Q: What does r2SCAN+rVV10 give for C16H12N8PdPtS4 (#12)?
A: The volume is 13.6 Å³/atom.
Experiment gives it a volume of 14.33 Å³/atom (298 K, diffraction).

Task: estimate the DFT (r2SCAN) result for La8RuGe2 (#12).
Answer: volume 31.4 Å³/atom

Q: What does DFT (r2SCAN) give for NdNiGa4 (#63)?
A: The volume is 17.6 Å³/atom.

Task: estimate the DFT (r2SCAN) result for NaBeAsO4 (#82).
Answer: volume 12.0 Å³/atom

Task: estimate the DFT (r2SCAN) result for Ti3AgN (#63).
Answer: volume 14.2 Å³/atom

Q: What does r2SCAN+rVV10 give for Cs2SnAs2 (#72)?
A: The volume is 39.3 Å³/atom.
In the lab, Cs2SnAs2 (Ibam) shows a volume of 39.40 Å³/atom (diffraction).

Q: What does r2SCAN+rVV10 give for C10H14B2CdCl4N2O4 (#2)?
A: The volume is 10.9 Å³/atom.
In experiments on it, the volume is 11.19 Å³/atom (173 K, diffraction).

Q: What does r2SCAN+rVV10 give for C16H10I2O2 (#15)?
A: The volume is 12.4 Å³/atom.

Q: What does DFT (r2SCAN) give for Fe2PtGa (#123)?
A: The volume is 13.4 Å³/atom.

Q: What does DFT (r2SCAN) give for Sc2Ni2Si (Immm)?
A: The volume is 15.3 Å³/atom.

Q: What does r2SCAN+U+rVV10 give for K2LiMoCl6 (R-3m)?
A: The volume is 24.5 Å³/atom.

Task: estimate the DFT (r2SCAN) result for BaCaZr2O6 (#65).
Answer: volume 14.2 Å³/atom

Task: estimate the DFT (r2SCAN) result for Y3Ag2Ga9 (#71).
Answer: volume 18.9 Å³/atom

Q: What does r2SCAN+U give for Cu4OF6 (#137)?
A: The volume is 10.6 Å³/atom.

Q: What does DFT (r2SCAN) give for CsEuZnO3 (Cmcm)?
A: The volume is 18.8 Å³/atom.

Q: What does r2SCAN+rVV10 give for C2H8NO6P (P21/c)?
A: The volume is 9.0 Å³/atom.
As measured, C2H8NO6P (P21/c) has a volume of 8.77 Å³/atom (diffraction).

Task: estimate the DFT (r2SCAN) result for NbAl (#123).
Answer: volume 16.7 Å³/atom

Q: What does r2SCAN+U give for NaCo2AlF8 (#10)?
A: The volume is 11.5 Å³/atom.

Task: estimate the r2SCAN+rVV10 result for HgBe2In2Cl6 (#2).
Answer: volume 24.9 Å³/atom

Q: What does r2SCAN+rVV10 give for C24H22CuN4O8 (#2)?
A: The volume is 9.5 Å³/atom.

Task: estimate the r2SCAN+rVV10 result for Ba2MnScTe5 (Cmc21).
Answer: volume 33.9 Å³/atom

Q: What does DFT (r2SCAN) give for VW2Ru5B2 (P4/mbm)?
A: The volume is 12.4 Å³/atom.

Q: What does DFT (r2SCAN) give for Er2Mo3O10(SeO3)2·H2O (#11)?
A: The volume is 12.9 Å³/atom.
As measured, it has a volume of 12.89 Å³/atom (293 K, diffraction).

Q: What does DFT (r2SCAN) give for Ba2Pd3Ag (#166)?
A: The volume is 22.4 Å³/atom.